compound & symmetry & system & measured & method & remark & result \\
\hline
Hf$_8$InSi$_8$Sb$_4$Te$_4$ & Cmmm, No. 65 & - & - & r2SCAN+rVV10 & - & bulk modulus B$_0$ 62 GPa \\
Ni$_3$Pd$_4$ & C2/m, No. 12 & (31-1)-oriented surface & - & RPA, on RPBE's structures & - & adsorption energy ΔE$_{ads}$ of H at the random-phase approximation (RPA) level -0.38 eV \\
Zr$_{24}$Ti$_8$InPb$_{18}$C$_{16}$As & P3m1, No. 156 & (0001)-oriented surface, slab: large & - & BEEF-vdW, on RPBE's structures & - & BEEF-vdW-computed energy of adsorption for OH 0.69 eV \\
ordered Ba$_{1.5}$Sr$_{1.5}$Cu$_3$Mn$_2$O$_4$S$_3$ & P1, No. 1 & - & - & r2SCAN+U & - & net spin moment 0.0 Bohr magnetons per atom \\
Ba$_2$SiS$_3$F$_2$ & Pnma, No. 62 & - & - & r2SCAN+rVV10 & - & E$_f$ -2.6 eV/atom \\
Ni4CuGa3 & Im-3m & - & - & r2SCAN & - & volume 12 Å3/atom \\
RbSc$_{13}$Ti$_6$S$_{32}$ & P2/m, No. 10 & - & - & r2SCAN+rVV10 & - & elongation of the equilibrium crystal shape 1.08; degree of flatness of the equilibrium particle shape 3.1; fraction of the Wulff shape covered by the predominant {hkl} family 62 %; area-weighted mean surface energy from the Wulff construction 0.39 J m⁻²; 5 nm particle formation energy -1.831 eV/atom; degree of sphericity of the equilibrium crystal habit 0.71 \\
Sc$_4$GeTe$_3$ & Cmmm, No. 65 & (201)-oriented surface & - & r2SCAN & - & r2SCAN E$_{ads}$(NH$_3$, molecular) -1.06 eV \\
ordered In$_{0.2}$Al$_{0.8}$ & P-3, No. 147 & (0001)-oriented surface & - & r2SCAN & - & workfunction 4.0 eV \\
Mg$_2$InO$_2$(BO$_3$) & Pbam, No. 55 & (101)-oriented surface & - & r2SCAN+rVV10 & may be polar & surface energy σ 1.5 J m⁻² \\
Y$_2$Si$_4$N$_7$ & P1, No. 1 & - & - & r2SCAN & - & net spin moment 0.0 Bohr magnetons per atom \\
MnCr$_{2}$C$_{2}$ & Pnma & - & - & r2SCAN & - & rigidity modulus 169 GPa; Young's modulus E 399 GPa \\
ordered Cd$_{0.5}$Zn$_{0.5}$Se$_{0.5}$S$_{0.5}$ & R3m, No. 160 & - & Cd0.5Zn0.5Se0.5S0.5 (wurtzite, P63mc): band gap 2.43 eV (film, 300 K, optical transmission) & r2SCAN & - & calculated energy band gap 1.1 eV \\
GdAsO4 & P4/nbm & - & - & r2SCAN & - & net spin moment 0.0 Bohr magnetons per atom \\
Ni$_3$Ir & Pm-3m, No. 221 & - & - & r2SCAN & - & volume 12 Å3/atom \\
TlGa2(BO3)3 & Cc & - & - & r2SCAN+rVV10 & - & vertical energy gap from the conduction band edge to the next band up 1.60 eV; closest approach in energy of the top valence band to the next lower band around the VBM 0.07 eV; smallest principal effective mass of holes 1.66 m₀; hole effective mass in the heaviest direction 13.81 m₀; splitting between the spin-up and spin-down valence band maxima 0.00 eV; energy separation between the highest and second-highest valence bands at the VBM k-point 0.23 eV \\
ordered Hf$_{0.25}$Ti$_{0.75}$O$_2$ & Cm, No. 8 & - & - & HSE06 & - & calculated min. direct gap 4.63 eV \\
hollandite titanium dioxide & I4/m, No. 87 & - & density 3.46 g/cm³ (hollandite TiO2(H)) & r2SCAN+U & - & volumetric mass density 3.43 g/cm³; decomposition energy (negative if stable) 65 meV atom⁻¹ \\
ordered BaHf$_{0.5}$Zr$_{0.5}$O$_3$ & Fm-3m, No. 225 & neutral V$_{\mathrm{O}}$ center & - & r2SCAN with the RPA's correction & - & oxygen vacancy energy E$_{vac}$ with the random-phase approximation (RPA) correction 7.21 eV \\
Al$_2$Si$_2$O$_7$ & P2$_1$/c, No. 14 & - & Al2Si2O7 (metakaolinite): density 2.6 g/cm³ (298 K) & r2SCAN0 & - & calculated min. direct gap 8.67 eV; volumetric mass density 3.64 g/cm³; decomposition energy (negative if stable) 56 meV atom⁻¹ \\
BiTa$_6$O$_{10}$(AsO$_4$)$_5$ & P-4, No. 81 & (001)-oriented surface & - & r2SCAN+rVV10 & - & ionization energy (IE) calculated with a semilocal XC functional 9.87 eV; electron affinity at the semilocal level 7.91 eV \\
MoPt2-type WPt$_2$ & - & - & - & r2SCAN & - & E$_f$ -0.3 eV/atom \\
Li$_6$MgTe$_4$ & P4$_2$/nmc, No. 137 & - & - & optB86b-vdW & - & volumetric mass density 3.44 g/cm³; decomposition energy (negative if stable) 19 meV atom⁻¹ \\
Ba2MgS3 & Pnma & - & - & r2SCAN+rVV10 & - & volume 27 Å3/atom \\